DFT results

| crystal | symmetry | case | functional | result | expt. |
|---|---|---|---|---|---|
| Mn2Co3NiGe2 | Pn-3m | - | DFT (r2SCAN) | density 8.67 g/cm³; energy above competing phases -15 meV/atom; cohesive energy 4.43 eV/atom; states at Fermi level 0.17 per eV per atom | - |
| Ti7B10C2 | P-6m2, #187 | - | DFT (PBE) | formation energy -1.01 eV/atom | - |
| LiY3Br4 | P2_1/m, #11 | - | r2SCAN+D4 | calculated band gap 0.13 eV | - |
| NaOH·2H2O | Pmn2_1, #31 | - | r2SCAN+rVV10 | calculated band gap 4.83 eV | - |
| SrMnP2 | Amm2 | - | DFT (r2SCAN) | largest atomic moment 3.69 μB; magnetisation 0.00 T; lead of parallel spins over the best other order -525 meV per magnetic atom | - |
| CaMgPd | Pnma, #62 | - | DFT (r2SCAN) | density 4.23 g/cm³; energy above competing phases -22 meV/atom; cohesive energy 3.23 eV/atom; states at Fermi level 0.40 per eV per atom | - |
| Be2MoI2Cl5 | Pc, #7 | - | r2SCAN+U | volume 30.2 Å³/atom | - |
| MnNiCu | P4mm | - | DFT (r2SCAN) | volume 12.1 Å³/atom | - |
| Cs2CaVF6 | Fm-3m, #225 | - | DFT (r2SCAN) | net magnetic moment 0.00 μB/atom | - |
| Rb2LiVO4 | Cmc21 | - | DFT (PBE) | volume 17.7 Å³/atom | volume 17.05 Å³/atom (diffraction) |
| CsLaHgS3 | Cmcm, #63 | - | r2SCAN+rVV10 | density 5.21 g/cm³; cohesive energy 4.06 eV/atom | - |
| Rb2Ag3InTe4 | P4_2/mcm, #132 | - | hybrid DFT (HSE06) | calculated band gap 1.36 eV | - |
| CdTe (cadmium telluride) | P6_422, #181 | - | r2SCAN+rVV10 | formation energy -0.45 eV/atom | CdTe (F-43m): formation enthalpy -102 kJ/mol (298 K) |
| CaSb2O4 | I4/mmm, #139 | - | r2SCAN+rVV10 | calculated band gap 1.24 eV | - |
| HfONH | I4/m | - | hybrid DFT (HSE06) | calculated band gap 4.21 eV | - |
| MgMnS2 | Pbcn, #60 | transition: Néel | r2SCAN fit to orders, Monte Carlo | Néel temperature by the fit to orders 268 K | - |